DFT results

formula  space group  case  method  remark  result  lab value
ordered Ba0.5Sr0.5CO3  P21/m  -  AM05  doubtful: it includes the strain energy of another functional's geometry  ΔEf -2.3 eV per atom  -
ordered Zr0.5Ti0.5S2  P2/m  -  PBEsol+DMFT  -  theoretical VBM–CBM gap 0.4 eV  -
CuLiBaSi  R3m  constrained to the BaPdCuSi lattice  DFT (PBEsol)  -  room-temperature resistivity 39 μΩ·cm  -
MnKSe2  I-4m2  -  PBEsol+DMFT  -  long-time d-shell moment in the paramagnet (maximum over sites) 3.742 μ_B; maximum short-time (τ = 0) d-shell moment 3.914 μ_B  -
NbYO4  Cmcm  -  MACE-MPA-0 (machine-learned potential)  -  shear modulus (VRH average) 25.32 GPa; Young's modulus E in the Hill approximation 64.32 GPa; Poisson's ratio from the Hill-averaged bulk and shear moduli 0.270; polycrystalline longitudinal elastic wave velocity vl 4.480 km/s; polycrystalline shear wave velocity 2.514 km/s; Debye temperature derived from elastic moduli 324.1 K  -
InAl5P3Bi3  P3m1  -  LAK  doubtful: it includes the strain energy of another functional's geometry  ΔEf -0.1 eV per atom  -
Cs3ClBr2  P-3m1  -  rSCAN  doubtful  hole effective mass (harmonic mean over directions) 2.278 mₑ  -
Hf3S2Se3Te  P3m1  (0001) biaxial strain, ε = -0.8%  HSE06+D3(BJ)  -  density of states N(E) averaged over approximately EF ± 0.2 eV 0.141 states/eV per atom; energy relative to the unstrained structure 1.490 meV/atom; direction-averaged in-plane stress σip (positive for tension) -1.225 GPa  -
TaTl2KSe4  I-42m  -  N12  -  average high-frequency dielectric constant 6.248; polarization-averaged long-wavelength refractive index 2.500; optical birefringence (extraordinary minus ordinary) -0.346  -
Rh4W  I4/mmm  -  DFT (PBEsol)  -  ΔEf -0.1 eV per atom  -
AlSiSe  R-3m  -  rVV10  -  bulk elastic modulus 40 GPa  -
MgRbSbBr6  P312  -  r2SCAN-L  doubtful  electron effective mass 1.29 mₑ  -
CuHf4C2S  P-6m2  -  hybrid DFT (HSE06)  -  density of states N(E) averaged over approximately EF ± 0.2 eV 0.483 states/eV per atom  -
SnPtScLi  F-43m  -  MACE-MPA-0 (machine-learned potential)  -  bulk elastic modulus 112 GPa  -
α-V2O5  -  ε_biax = +1% in the (001) plane, all other strains zero  DFT (r2SCAN)  -  theoretical direct gap Eg,dir 2.447 eV  unstrained V2O5 (Pmmn): smallest direct gap 2.3 eV (powder, diffuse reflectance)
InTi2  P63/mmc  -  DFT (r2SCAN)  without LO-TO splitting  highest Γ-point phonon frequency 275 cm-1  -
Sr2OTe  P4/nmm  -  SCAN  -  volume 27 Å³/atom  -
ordered ZnSe0.5Te0.5  R-3m  -  DFT (PBEsol)  -  density of states N(E) averaged over approximately EF ± 0.2 eV 0.325 states/eV per atom  -
MoBa3O6  C2/m  -  DFT (r2SCAN)  -  ΔEf -2.8 eV per atom  -
ordered Sn0.2Si0.8  I-4m2  -  TASK  -  theoretical direct gap Eg,dir 0.596 eV  -
La3AgN3  P4/mmm  -  hybrid DFT (HSE06)  -  theoretical VBM–CBM gap 0.0 eV  -
ZnMnV  I4mm  -  DFT (r2SCAN)  without LO-TO splitting  highest Γ-point phonon frequency 321 cm-1  -
Pb4SbBiO  I4mm  -  mBEEF  -  density of states N(E) averaged over approximately EF ± 0.2 eV 0.208 states/eV per atom  -
CdHgIn2F10  P-1  -  DFT (PBEsol)  -  D_calc 5.437 g/cc; average nearest-neighbor distance 2.080 angstrom; lattice parameter a 5.393 angstrom; unit cell dimension b 5.888 angstrom; unit-cell edge length c 7.954 angstrom; average Cd-site bond length (6 nearest neighbors) 2.219 angstrom  -
WMoPt2  P4/mmm  -  SOGGA  -  Debye temperature derived from elastic moduli 404.0 K  -
VTiZrS6  P3m1  -  DFT (r2SCAN)  -  net spin moment 0.1 μB/atom  -
LaSe2  C2/m  -  WC  -  theoretical VBM–CBM gap 1.2 eV  LaSe2 (P21/c): band gap 1.06 eV (film, optical transmission)
ordered Hf0.8Ti0.2S1.2Se0.8  P3m1  -  r2SCAN+D3(BJ)  -  theoretical direct gap Eg,dir 0.503 eV  -
MnYSi  P4/nmm  constrained to the LaMnSi lattice  r2SCAN+D3(BJ)  -  net spin moment 0.7 μB/atom  -
TiZr2S2Se4  C2/m  +0.75% biaxial strain in the (010) plane  DFT (LDA)  doubtful: the gap is so narrow that the bands may be crossed or inverted  theoretical direct gap Eg,dir 0.080 eV  -
Fe2RuOsSr2Si4  C222  -  DFT (r2SCAN)  not the ground state  softest optical mode frequency at q = 0 (negative if unstable) 97.55 cm-1  -
HgMgSrN2  I4mm  -  DFT (r2SCAN)  -  softest optical mode frequency at q = 0 (negative if unstable) -189.8 cm-1  -